Computed values

1. tantalum aluminum gallium germanide (Ta₈AlGaGe₂) (P422), -2.4% biaxial strain in the (001) plane: GGA-PBEsol (remark: without LO-TO splitting) highest-frequency Γ mode without LO–TO splitting 417 1/cm
2. Ni-Al compound Ni₅Al₂ (R3̄m): r²SCAN (remark: without LO-TO splitting) highest-frequency Γ mode without LO–TO splitting 371 1/cm
3. nickel boride (Ni₂B) (P6₃/mmc): PET-OMat-S (machine-learned potential) (remark: without LO-TO splitting) highest-frequency Γ mode without LO–TO splitting 661 1/cm
4. calcium bismuth oxide (CaBi₂O₆) (P3̄1m), +1% biaxial strain in the (0001) plane, other dimensions held: r²SCAN (remark: without LO-TO splitting) highest-frequency Γ mode without LO–TO splitting 567 1/cm
5. ZrO2 (Pca21), +1% biaxial strain in the (010) plane: GGA-PBEsol (remark: without LO-TO splitting) highest-frequency Γ mode without LO–TO splitting 708 1/cm; vs experiment: unstrained ZrO2 (monoclinic, P21/c): highest zone-centre phonon = 753 cm⁻¹ (powder, Raman spectroscopy)
6. mercury lead chloride (HgPb₂Cl₄) (C2/m), on the lattice of HgPb2Br4: r²SCAN (remark: without LO-TO splitting) highest-frequency Γ mode without LO–TO splitting 192 1/cm
7. La₄Se₃OAt₄ (Cm): rVV10 (remark: without LO-TO splitting) highest-frequency Γ mode without LO–TO splitting 367 1/cm
8. PbSnSSe (P2/m), -1.5% uniaxial strain along [100]: r²SCAN (remark: without LO-TO splitting) highest-frequency Γ mode without LO–TO splitting 205 1/cm
9. SnSi3 (P3m1): GFN1-xTB (tight binding) (remark: without LO-TO splitting) highest-frequency Γ mode without LO–TO splitting 495 1/cm
10. Zr-Nb-Al compound ZrNb₂Al₂ (P4/mbm): HSE06 (remark: without LO-TO splitting) highest-frequency Γ mode without LO–TO splitting 454 1/cm
11. Si (Ia3̄), +1.5% biaxial strain in the (110) plane, other dimensions held: PET-OMat-S (machine-learned potential) (remark: without LO-TO splitting) highest-frequency Γ mode without LO–TO splitting 434 1/cm; vs experiment: unstrained Si (diamond, Fd-3m): highest zone-centre phonon = 15.56 THz, or 519 cm⁻¹ (Raman spectroscopy)
12. beta-W, -1.5% biaxial strain in the (001) plane: spline MEAM (force field) (remark: without LO-TO splitting) highest-frequency Γ mode without LO–TO splitting 265 1/cm
13. SiH₃I (Pmn2₁): LDA (remark: without LO-TO splitting) highest-frequency Γ mode without LO–TO splitting 2155 1/cm
14. ZrTiGe (P-62m): PET-OMat-S (machine-learned potential) (remark: without LO-TO splitting) highest-frequency Γ mode without LO–TO splitting 308 1/cm
15. rubidium lithium molybdenum fluoride (Rb₂LiMoF₆) (Fm3̄m): HISS (remark: without LO-TO splitting) highest-frequency Γ mode without LO–TO splitting 534 1/cm
16. titanium tin selenide (TiSn₂Se₆) (C2/m): rVV10 (remark: without LO-TO splitting) highest-frequency Γ mode without LO–TO splitting 243 1/cm
17. chalcostibite CuSbS₂ (Pnma), -1.6% biaxial strain in the (001) plane: r²SCAN (remark: without LO-TO splitting) highest-frequency Γ mode without LO–TO splitting 349 1/cm; vs experiment: CuSbS2 (chalcostibite, Pnma): highest zone-centre phonon = 335 cm⁻¹ (film, Raman)
18. strontium copper oxide (Sr₂CuO₃) (Immm): optB88-vdW (remark: without LO-TO splitting) highest-frequency Γ mode without LO–TO splitting 517 1/cm
19. sodium lithium iodide (Na₃Li₂I₅) (Imm2): MACE-MPA-0 (machine-learned potential) (remark: without LO-TO splitting) highest-frequency Γ mode without LO–TO splitting 309 1/cm
20. Sr-Ca-Pd-Zn compound SrCaPd₂Zn (Imm2): r²SCAN (remark: without LO-TO splitting) highest-frequency Γ mode without LO–TO splitting 192 1/cm
21. NbCoGa2 (P4/mmm), -3% uniaxial strain along [100]: GGA-PBEsol (remark: without LO-TO splitting) highest-frequency Γ mode without LO–TO splitting 258 1/cm
22. La3Tl3S3TeSe2 (Cm), +5.4% shear strain between [100] and [010]: GGA-PBEsol (remark: without LO-TO splitting) highest-frequency Γ mode without LO–TO splitting 226 1/cm
23. ZrAuAl2 (P4/mmm): EAM (force field) (remark: doubtful: it relaxed to a cell whose proportions differ from the given one's by over 8%; without LO-TO splitting) highest-frequency Γ mode without LO–TO splitting 234 1/cm
24. Ni-In-Al compound Ni₄InAl₃ (P4/mmm): PET-OMat-S (machine-learned potential) (remark: without LO-TO splitting) highest-frequency Γ mode without LO–TO splitting 361 1/cm